{"compound": "cubic Li2AgIn", "space_group": "F-43m", "system": "neutral lithium on the indium site, 32-atom supercell", "method": "WC", "average DOS within approximately ±0.4 eV of the Fermi level [states/eV per atom]": 0.318}
{"compound": "orthorhombic yttrium sesquioxide", "space_group": "Pccn", "system": "(010) facet, film thickness 18.2 Å", "method": "GGA-PBE", "E_vac − E_VBM [eV]": 3.88}
{"compound": "tetragonal yttrium monoselenide", "space_group": "I4/mmm", "system": "neutral selenium vacancy defect, Y-rich chemical potentials, 32 atoms per supercell, biaxial ε∥ = -2% in (001)", "method": "GGA-PBEsol", "E_f [eV]": -0.09}
{"compound": "cubic Si7C", "space_group": "P-43m", "system": "neutral carbon vacancy defect, 32-atom supercell", "method": "optB88-vdW", "average DOS within approximately ±0.4 eV of the Fermi level [states/eV per atom]": 0.252}
{"compound": "rhombohedral bismuth antimonide", "space_group": "R3m", "system": "(11-20) facet, film thickness 13.3 Å", "method": "GGA-PBE", "calculated Eg^dir [eV]": 0.358}
{"compound": "Au", "system": "(111) film, about 12 Å thick", "method": "GGA-PBEsol", "calculated Eg [eV]": 0.00}
{"compound": "orthorhombic ordered Sn0.5Ge0.5", "space_group": "Pmma", "system": "(100) facet, 10.8 Å thick hydrogen-passivated film", "method": "DFT-LDA", "E_vac − E_VBM [eV]": 4.49}
{"compound": "W2S3Se", "space_group": "P3m1", "system": "neutral H interstitial, 24-atom cell, from the pure elements", "method": "optB88-vdW", "remark": "doubtful: it includes the strain energy of another functional's geometry", "E_f [eV]": 1.44}
{"compound": "tetragonal TiBrCl", "space_group": "P4/nmm", "method": "TPSS", "largest atomic spin magnetic moment [μ_B]": 1.703}
{"compound": "hexagonal RbFeCl3", "space_group": "P63/mmc", "experiment": "ordered moment = 2 μB (for Fe, 1.6 K, neutron powder diffraction)", "method": "HSE", "largest atomic spin magnetic moment [μ_B]": 3.644}
{"compound": "trigonal ordered In2Sc0.5Al0.5AsN2", "space_group": "P3m1", "method": "GGA-PBEsol", "enthalpy of formation [eV atom⁻¹]": -0.21}
{"compound": "trigonal Zr2Pt3S3Se7", "space_group": "P3m1", "method": "r2SCAN+D3(BJ)", "enthalpy of formation [eV atom⁻¹]": -0.93}
{"compound": "bcc wolfram", "system": "(111) facet, film thickness 7.3 Å", "method": "GGA-PBE", "average DOS within approximately ±0.2 eV of the Fermi level [states/eV per atom]": 0.913}
{"compound": "tetragonal LiFeP", "space_group": "P4/nmm", "system": "(100) facet, film thickness 3.6 Å", "method": "GGA-PBE", "remark": "doubtful", "electron work function [eV]": 4.01}
{"compound": "tetragonal FeCo3", "space_group": "P4/mmm", "system": "neutral iron vacancy defect, 32-atom host supercell, Co-rich regime", "method": "PET-OMat-S (machine-learned potential)", "E_f [eV]": 1.80}
{"compound": "Pb2SeTe", "space_group": "R-3m", "method": "GGA-PBEsol", "a-axis lattice constant [Å]": 4.431, "length of lattice vector c [Å]": 21.69}
{"compound": "trigonal ordered TaSe1.5S0.5", "space_group": "P3m1", "system": "neutral sulfur on the selenium site (site 3 of 3), 24-atom supercell", "method": "DFT-LDA", "average DOS within approximately ±0.4 eV of the Fermi level [states/eV per atom]": 0.490}
{"compound": "rhombohedral GeSb2S2Te2", "space_group": "R3m", "method": "GGA-PBEsol", "CBM effective mass [m0]": 0.17}
{"compound": "trigonal CaCd2P2", "space_group": "P-3m1", "system": "arsenic substitutional on phosphorus, 1 of 12 replaced", "method": "GGA-PBEsol", "substitution energy [eV]": 0.05}
{"compound": "tetragonal ordered Si0.5Ge0.25Sn0.25", "space_group": "P-4m2", "system": "bismuth substitutional on germanium, 1 of 8 replaced", "method": "GGA-PBEsol", "substitution energy [eV]": 1.21}
{"compound": "triclinic GaAl2PSbAs", "space_group": "P1", "method": "r²SCAN", "atomic volume [Å³ per atom]": 23.9}
{"compound": "CoNiSi4", "space_group": "Pmmn", "system": "neutral Si-on-Ni antisite, 24-atom cell", "method": "DFT-LDA", "average DOS within approximately ±0.4 eV of the Fermi level [states/eV per atom]": 0.286}
{"compound": "hexagonal RhCo", "space_group": "P-6m2", "method": "WC", "net spin moment [μB/atom]": 1.20}
{"compound": "rhombohedral MgSeO", "space_group": "R3", "system": "nitrogen substitutional on oxygen (site 2 of 2), 1 of 8 replaced", "method": "HSE", "calculated largest gap near EF [eV]": 1.567, "calculated energy separation between the highest filled and lowest empty states [eV]": 0.000, "total magnetic moment per cell [μ_B]": 1, "largest atomic spin magnetic moment [μ_B]": 0.246}
{"compound": "H5As3O10", "space_group": "P-1", "system": "sheet, 2 layers", "method": "HSE06@PBE", "calculated Eg^dir [eV]": 5.123}
{"compound": "trigonal InGaAlP3", "space_group": "P3m1", "system": "(11-20) facet, film thickness 8.0 Å", "method": "r²SCAN", "electron affinity [eV]": 4.02}
{"compound": "orthorhombic MnAlO2Cl2", "space_group": "Pmm2", "method": "DFT-LDA", "net spin moment [μB/atom]": 0.67}
{"compound": "rhombohedral TaNb2VC3", "space_group": "R3m", "system": "neutral niobium vacancy defect (3-fold site), 28-atom supercell", "method": "r²SCAN", "average DOS within approximately ±0.4 eV of the Fermi level [states/eV per atom]": 0.440}
{"compound": "monoclinic MgZn2O3", "space_group": "C2", "system": "(100) facet, film thickness 14.5 Å", "method": "GGA-PBEsol", "E_vac − E_VBM [eV]": 5.58}
{"compound": "ZnCd3S3Se", "space_group": "Amm2", "method": "GGA-PBE", "enthalpy of formation [eV atom⁻¹]": -0.67}
{"compound": "orthorhombic Ag2CuAl2", "space_group": "Immm", "method": "GGA-PBE", "average DOS within approximately ±0.2 eV of the Fermi level [states/eV per atom]": 0.294}
{"compound": "α-PbF2", "space_group": "Pnma", "system": "(001) surface, 15.3 Å film", "method": "DFT-LDA", "electron affinity [eV]": 2.23}